In the lab, unstrained Ag3PS4 (Pmn21) shows a band gap of 2.43 eV (powder, diffuse reflectance). HISS predicts that Ag3PS4 [Pmn21] (+1% biaxial strain in the (100) plane) has a calculated Eg of 2.74 eV. DFT-HSE06 predicts that MgP3 [No. 166] has a calculated Eg of 0.00 eV. DFT (LDA) gives Cs3NbSe3Te [R3m] a calculated Eg of 1.83 eV. optPBE-vdW predicts that YLu2F3Br6 [C2/m] has a calculated Eg of 3.62 eV. PBEsol+D3 gives AlTe (aluminum monotelluride) [No. 166] (biaxial ε∥ = -0.75%, (0001) plane) a calculated Eg of 0.66 eV. DFT-HSE06 gives Cd2HgZn3Te6 [P3m1] a calculated Eg of 1.22 eV. PBEsol+DMFT gives CrRh2Sn [No. 139] (uniaxially strained by +2% along [110], zero transverse strain) a calculated Eg of 0.00 eV. DFT-HSE06 predicts that In2Ga2S3Se [No. 8] has a calculated Eg of 1.85 eV. DFT (LDA) predicts that CoRhF6 [No. 148] has a calculated Eg of 0.00 eV. DFT-HSE06 gives Ba2Ag2SeTeF2 [P4mm] (+1.5% biaxial strain in the (100) plane) a calculated Eg of 2.06 eV. DFT-r2SCAN predicts that ScZnAlO4 [No. 160] (uniaxial [0001] strain of -2.4%) has a calculated Eg of 3.93 eV. DFT-HSE06 predicts that MgScInAl [Pmmm] has a calculated Eg of 0.00 eV. PBEsol+DMFT predicts that MnAl (manganese aluminum) [No. 221] (under biaxial strain of +1.6% in the (110) plane, other dimensions fixed) has a calculated Eg of 0.00 eV. In the lab, Al0.5In0.5N (alloy, wurtzite, P63mc) shows an optical gap of 2.56 eV (film, sputtered on sapphire, degenerate n-type 10^20-10^21 cm-3, Burstein-Moss shifted). TASK predicts that InAlN2 [P3m1] (at 7.5 GPa) has a calculated Eg of 2.02 eV. DFT-PBEsol predicts that CsInZrF6 [No. 5] has a calculated Eg of 4.00 eV. DD-RSH-CAM+SOC predicts that InOF [P21/c] (on the lattice of ScOF) has a calculated Eg of 4.72 eV. DFT-HSE06 gives BaAgAsSe3 [P21/m] a calculated Eg of 0.69 eV. DFT-r2SCAN gives Sc2Ga3N5 [No. 44] a calculated Eg of 2.91 eV. optB88-vdW predicts that Mg2Zn3S4Te [No. 160] (biaxial ε∥ = -0.75%, (0001) plane) (remark: doubtful: the gap is so narrow that the bands may be crossed or inverted) has a calculated Eg of 0.14 eV. r2SCAN+rVV10 predicts that C2HgN2 [No. 122] (P = 0.5 GPa) has a calculated Eg of 4.88 eV. DFT (LDA) gives CaLi2 [Fd-3m] a calculated Eg of 0.00 eV. GW (G₀W₀@r2SCAN) predicts that CdZn3SeS3 [No. 38] has a calculated Eg of 2.33 eV. When unstrained CuAlSe2 (I-42d) is measured, the band gap is 2.72 eV (298 K, direct). r2SCAN+rVV10 predicts that CuAlSe2 (copper aluminum diselenide) [No. 84] (biaxial ε∥ = +2.25%, (001) plane) has a calculated Eg of 2.62 eV. DFT-HSE06 gives MoFe3Si2 [No. 123] (uniaxial [001] strain of -0.8%) a calculated Eg of 0.00 eV. GW (G₀W₀@PBE) predicts that KAgZn3S3O [Cm] has a calculated Eg of 1.38 eV. DSH gives BaAg2Te2 [No. 139] a calculated Eg of 1.53 eV. DFT-HSE06 gives Hf3TiSe8 [No. 1] a calculated Eg of 0.98 eV. evGW@r2SCAN gives SnGeO4 [No. 119] a calculated Eg of 4.11 eV. HISS gives BaSr3Sn2Te6 [No. 8] a calculated Eg of 2.06 eV. DFT-HSE06 predicts that Ag2HgSnSTe3 [No. 8] (P = 2 GPa) has a calculated Eg of 0.64 eV. ωB97X predicts that SrCaBr4 [No. 65] has a calculated Eg of 9.95 eV. In experiments on unstrained In (I4/mmm), the band gap is 0 eV (a metal, no gap). DFT-HSE06 predicts that In (indium) [No. 139] (biaxial ε∥ = +1.5%, (100) plane) has a calculated Eg of 0.00 eV.